compound; symmetry; case; method; remark; formation energy [eV per atom]; experiment
ordered In0.5Ga0.5N; Cm, #8; -; revPBE; doubtful: it includes the strain energy of another functional's geometry; 0.04; -
GST124 (GeSb2Te4); R3m, #160; isolated sheet, 1 layer; LDA; doubtful: it includes the strain energy of another functional's geometry; -0.04; -
Sr2HfRuO6; I4/m; -; SevenNet-l3i5 (machine-learned potential); -; -2.58; -
demicheleite-(I) (BiSI); Pnma; -; PW91; doubtful: it includes the strain energy of another functional's geometry; -0.48; formation enthalpy = -116.3 kJ/mol, or -0.4018 eV/atom (powder, 298 K, decomposition pressure measurements)